Simulation summary

With GW (G₀W₀@HSE06), we obtain for CaWO₄ (P2/c) a calculated bandgap of 6.00 eV. Calculations on Ca4SnS5 (I4/mmm) with G0W0 with spin-orbit coupling yield a calculated bandgap of 0.91 eV. Calculations on zinc-blende AgF with DFT (r2SCAN) yield a calculated bandgap of 0.41 eV. Experiment gives AgF (Fm-3m) a band gap of 2.8 eV. Calculations on Cs₂HgSiTe₄ (I4̄2m) with GW (G₀W₀@r2SCAN) yield a calculated bandgap of 2.18 eV. With hybrid DFT (HSE06), we obtain for BaLu2O4 (Pnma) a calculated bandgap of 4.69 eV. Calculations on V₃O₅ (P1̄) with r2SCAN+U yield a calculated bandgap of 0.50 eV. When V3O5 (monoclinic, low-temperature, P2/c) is measured, the optical gap is 0.62 eV (below the 430 K transition, optical data). With hybrid DFT (HSE06), we obtain for sulvanite Cu3NbS4 (P-43m) a calculated bandgap of 2.61 eV. With hybrid DFT (HSE06), we obtain for In₄Sb₃P (Pmm2) (remark: without spin-orbit coupling) a calculated bandgap of 0.23 eV. With hybrid DFT (HSE06), we obtain for ReO3-type CaZrF₆ a calculated bandgap of 9.25 eV. Calculations on Y₂Fe₅Ni₃B₂ (P6mm) with DFT (r2SCAN) yield a calculated bandgap of 0.00 eV. With hybrid DFT (HSE06), we obtain for Rb₂S₃ (Cmc2₁) a calculated bandgap of 2.39 eV. With hybrid DFT (HSE06), we obtain for kyanite (Al₂SiO₅) a calculated bandgap of 7.70 eV. As measured, it has a band gap of 9.4 eV (kyanite, 300 K, normal-incidence specular reflectance). Calculations on SrCaPb (Pnma) with hybrid DFT (HSE06) yield a calculated bandgap of 0.65 eV. With DFT (r2SCAN), we obtain for Cu₃NiCr₈S₁₆ (R3m) a calculated bandgap of 0.00 eV. Calculations on NbNiAl (Imma) with DFT (r2SCAN) yield a calculated bandgap of 0.00 eV. With hybrid DFT (HSE06), we obtain for Cs₂Pt₃S₄ (Fmmm) a calculated bandgap of 2.64 eV. With DFT (r2SCAN), we obtain for Sc3AlO6 (R-3) a calculated bandgap of 4.98 eV. Calculations on barite-type CaSO₄ with hybrid DFT (HSE06) yield a calculated bandgap of 8.14 eV. With GW (G₀W₀@r2SCAN), we obtain for Ga₂GeTe (I4̄2d) a calculated bandgap of 1.18 eV. With SCAN, we obtain for Al₄CO₄ (Cmc2₁) a calculated bandgap of 4.32 eV. Calculations on spinel ZnCr₂Se₄ with hybrid DFT (HSE06) yield a calculated bandgap of 1.17 eV. As measured, it has an optical gap of 1.28 eV (at room temperature, by optical measurement, on a single crystal). Calculations on C₂H₇B₇P₂ICl (P2₁/c) with DFT (r2SCAN) yield a calculated bandgap of 3.67 eV. With hybrid DFT (HSE06), we obtain for HP-Bi₂O₃ (P31c) a calculated bandgap of 2.58 eV. Experimentally, Bi2O3 (cubic) has a band gap of 2.9 eV (300 K, approximate). With r2SCAN+rVV10, we obtain for SnBi4Po7 (P-3m1) (remark: without spin-orbit coupling) a calculated bandgap of 0.00 eV. With hybrid DFT (HSE06), we obtain for cubic perovskite AgMgF3 (Pm-3m) a calculated bandgap of 4.24 eV. With hybrid DFT (HSE06), we obtain for CaCd₂P₂ (P3̄m1) a calculated bandgap of 1.60 eV. In the lab, it shows a band gap of 1.58 eV (powder, photoluminescence). With G0W0 with spin-orbit coupling, we obtain for ThTe₂Br₂ (C2/m) a calculated bandgap of 1.02 eV. Calculations on SrHfP2 (R-3m) with hybrid DFT (HSE06) yield a calculated bandgap of 0.00 eV. Calculations on NaOCN (Cm) with hybrid DFT (HSE06) yield a calculated bandgap of 6.09 eV. With hybrid DFT (HSE06), we obtain for Ruddlesden-Popper Ba₂SnO₄ a calculated bandgap of 4.46 eV. With hybrid DFT (HSE06), we obtain for Rb₃ErF₆ (Fm3̄m) (remark: 4f levels left out) a calculated bandgap of 7.92 eV. With DFT (r2SCAN), we obtain for Li5TlCl8 (Cmmm) a calculated bandgap of 2.85 eV.